hexagonal Cs2NaFeF6: theory against experiment

### Volume
| source | value | notes |
|---|---|---|
| DFT-r2SCAN | 17.17 Å³/atom | calculated |
| r²SCAN+U | 17.2 Å³/atom | calculated |
| measured | 17.39 Å³/atom | diffraction |
| measured | 17.28 Å³/atom | diffraction |